YNbN2S [P-6m2], +1% uniaxial strain along [0001] / PBEsol / average transverse strain -0.249 %
pyrochlore La2Ti2O7, -1% biaxial strain in the (001) plane / PBEsol / cell volume per atom 12.5 A^3/atom [lab value: unstrained La2Ti2O7 (P21): volume 12.65 Å³/atom (diffraction)]
4H-ZnS, -0.75% biaxial strain in the (0001) plane / LDA / reciprocal of the direction-averaged inverse hole effective mass 0.405 m_0 / ΔE vs. the undeformed cell 1.125 meV/atom / average in-plane stress (tensile positive) -1.304 GPa [lab value: unstrained ZnS (phase not stated): hole mass 0.59 m_e]
ordered Ge0.5Si0.5O2 [P63], at 9 GPa / PET-OMat-S (machine-learned potential) / cell volume per atom 14.5 A^3/atom